First-principles data

compound; space group; system; theory; remark; result; experimental value
ordered Sn0.5Si0.5O2; P21, monoclinic; sheared by +0.75% between the [001] and [010] axes; optB86b-vdW; -; CBM effective mass 0.57 mₑ; -
InS; P-6m2; on the lattice of InSe; PBE+D3(BJ); without LO-TO splitting; maximum zone-center phonon frequency (no LO-TO splitting) 260 cm⁻¹; unstrained InS (Pnnm): highest zone-centre phonon = 317.6 cm⁻¹ (single crystal, 300 K, Raman scattering)
Ba2 O8 Ti3 Y1; P4/mmm, tetragonal; -; MACE-MPA-0 (machine-learned potential); -; E_f -3.15 eV atom⁻¹; -
Bi1 S2 Sb3 Te4; Cm, monoclinic; -; PET-MAD-S 1.6+D3(BJ) (machine-learned potential); -; lowest ω_opt(Γ) (< 0 if imaginary) 24.66 cm⁻¹; -
Ba1 Mg1 Se1 Te1; R3m, rhombohedral; -; optB86b-vdW; -; theoretical lowest direct band-gap energy E_dir 1.691 eV; -
Zr3Nb2O10; C2/m; -; r2SCAN meta-GGA; doubtful; N(E) within ~0.4 eV of EF 0.491 states/eV per atom; -
Ge1 Pb3 S1 Se2 Te1; -; two-dimensional crystal, +0.75% uniaxial strain along the shortest lattice vector; HSEsol; -; theoretical energy band gap 1.47 eV; -
Se5 Ta1 V1; P2/m, monoclinic; -; DFT (PBEsol); -; magnetic moment 0.08 μ_B/atom; -
LiPbN; P42/mmc; -; DFT (PBE); -; "C33 110.6 GPa; C44 4.47 GPa"; -
Li6CTe; P-6m2; -; r2SCAN meta-GGA; -; N(E) within ~0.2 eV of EF 0.083 states/eV per atom; -
As1 Ga1 Lu1 P1; Pmm2, orthorhombic; (010) biaxial strain, ε∥ = +1.6%, ε⊥ = 0; PET-OMat-S (machine-learned potential); -; lowest ω_opt(Γ) (< 0 if imaginary) 62.19 cm⁻¹; -
Cl2 Co1; -; two-dimensional crystal, +1.2% in-plane biaxial strain; DFT-LDA; -; magnetic moment 1.00 μ_B/atom; -
Al4 Cu1 Ru1; Cmmm, orthorhombic; (100) biaxial strain, ε∥ = -1.5%, ε⊥ = 0; DFT (PBEsol); -; "N(E) within ~0.2 eV of EF 0.318 states/eV per atom; strain energy per atom 6.960 meV per atom; average in-plane stress (tensile positive) -5.479 GPa"; -
Ge6 Si1 Sn5; P3m1, trigonal; (11-20) biaxial strain, ε∥ = +3%, ε⊥ = 0; DFT (PBEsol); -; average in-plane stress (tensile positive) 3.513 GPa; -
FeSi-type PtAl; -; under 8 GPa pressure; LAK; -; volume 14.2 A^3/atom; -
In1 Sb1 Se3; R3m, rhombohedral; -; DFT-LDA; -; volume 23.8 A^3/atom; -
Mg1 O2 Sn1; P4/nmm, tetragonal; -; rev-vdW-DF2; -; orientationally averaged effective hole mass (harmonic average) 0.724 mₑ; -
C4 Ta3 Zr1; Pmm2, orthorhombic; -; DFT (PBE); -; E_f -0.20 eV atom⁻¹; -
ordered LiTa0.5Nb0.5O3; R-3, rhombohedral; +2% (10-10) biaxial strain; HSE06@PBE; -; theoretical energy band gap 4.58 eV; -
NaO; Immm; -3.6% biaxial strain in the (010) plane, other dimensions held; DFT (PBE); -; "lowest ω_opt(Γ) (< 0 if imaginary) 214.1 cm⁻¹; ε∞ (isotropic average) 2.394; direction-averaged n(0) 1.547"; -
ordered Sn0.25Si0.75C; P-43m, cubic; -1.2% [111] uniaxial strain; DFT-LDA; without LO-TO splitting; maximum zone-center phonon frequency (no LO-TO splitting) 809 cm⁻¹; -
W3MoO12; Cmmm; -; r2SCAN meta-GGA; doubtful: it includes the strain energy of another functional's geometry; E_f -2.21 eV atom⁻¹; -
Al1 Sb1; F-43m, cubic; -; PBE0; -; theoretical energy band gap 2.46 eV; band gap = 1.65 eV (indirect)
ordered SnHf0.5Ti0.5O3; Amm2, orthorhombic; +1.2% [001] uniaxial strain; DFT (PBEsol); -; "orientationally averaged effective hole mass (harmonic average) 0.488 mₑ; strain energy per atom 0.551 meV per atom; axial stress under uniaxial loading (tensile positive) 1.365 GPa"; -
WMoS3O; Imm2; -; r2SCAN meta-GGA; doubtful: the cells may differ in a second way, such as a distortion that only some of them made, so their differences needn't come from the stated change; "N(E) within ~0.4 eV of EF 0.508 states/eV per atom; E − E(Amm2 ordering) 32.44 meV per atom"; -
LuScInN3; Imm2; -; DFT (PBEsol); -; CBM effective mass 0.38 mₑ; -
Cu1 Fe1; P-6m2, hexagonal; -2% (10-10) biaxial strain; DFT (PBE); -; magnetic moment 1.25 μ_B/atom; unstrained Cu1 Fe1 (alloy, Fm-3m): saturation moment per atom = 1.162 μB (0 K, saturation magnetization)
ZrTiSe4; -; sheet, -0.8% biaxial strain in its plane; PET-OMat-S (machine-learned potential); without LO-TO splitting; maximum zone-center phonon frequency (no LO-TO splitting) 281 cm⁻¹; -
yavapaiite-type BaSnP2O8; -; +1.6% [001] uniaxial strain; SevenNet-0+D3(BJ) (machine-learned potential); -; "strain energy per atom 1.110 meV per atom; axial stress under uniaxial loading (tensile positive) 1.533 GPa"; -
ordered PbSi1.5Ge2.5; I-4m2, tetragonal; -; PET-MAD-S 1.6 (machine-learned potential); -; bulk modulus 61 GPa; -
ZnSnO2; P4mm; -; DFT-LDA; doubtful; CBM effective mass 0.34 mₑ; -
Sr2HfRuO6; I4/m; -; HSE06 hybrid DFT; -; magnetic moment 0.20 μ_B/atom; -